Simulation summary

Task: estimate the r²SCANh result for La2GaN3 (C2/c, monoclinic) (remark: without LO-TO splitting).
Answer: maximum zone-center phonon frequency (no LO-TO splitting) 807 cm^-1

Q: What does r²SCAN+rVV10 give for LaO(O2) (C2/m, monoclinic) (remark: without LO-TO splitting)?
A: The maximum zone-center phonon frequency (no LO-TO splitting) is 1231 cm^-1.

Q: What does r²SCAN give for ZnHfN2 (Pna2_1, orthorhombic) (remark: without LO-TO splitting)?
A: The maximum zone-center phonon frequency (no LO-TO splitting) is 744 cm^-1.

Q: What does r²SCAN+rVV10 give for LiVS2 (P63/mmc) (remark: without LO-TO splitting)?
A: The maximum zone-center phonon frequency (no LO-TO splitting) is 463 cm^-1.

Task: estimate the r²SCAN+D4 result for LiI (I4/mmm) (remark: without LO-TO splitting).
Answer: maximum zone-center phonon frequency (no LO-TO splitting) 411 cm^-1
When LiI (Fm-3m) is measured, the highest zone-centre phonon is 144 cm⁻¹ (film, far-infrared transmission).

Q: What does r²SCAN give for CaB2O4(I) (remark: without LO-TO splitting)?
A: The maximum zone-center phonon frequency (no LO-TO splitting) is 1604 cm^-1.

Q: What does r²SCAN give for orthorhombic CaTiO3 (Pnma) (remark: without LO-TO splitting)?
A: The maximum zone-center phonon frequency (no LO-TO splitting) is 813 cm^-1.

Task: estimate the r²SCANh result for Ca7(CN2)3F8 (P2_1/m, monoclinic) (remark: without LO-TO splitting).
Answer: maximum zone-center phonon frequency (no LO-TO splitting) 2109 cm^-1

Task: estimate the B3LYP result for Li2ZnAl2(CN2)5 (C2221) (remark: without LO-TO splitting).
Answer: maximum zone-center phonon frequency (no LO-TO splitting) 2306 cm^-1

Task: estimate the r²SCAN result for Be2PN3 (Cmc21) (remark: without LO-TO splitting).
Answer: maximum zone-center phonon frequency (no LO-TO splitting) 1026 cm^-1

Q: What does r²SCAN give for AlTi3Si3O12N (R3, rhombohedral) (remark: without LO-TO splitting)?
A: The maximum zone-center phonon frequency (no LO-TO splitting) is 983 cm^-1.

Task: estimate the r²SCAN+U result for Fe4WO9 (P-1, triclinic) (remark: without LO-TO splitting).
Answer: maximum zone-center phonon frequency (no LO-TO splitting) 886 cm^-1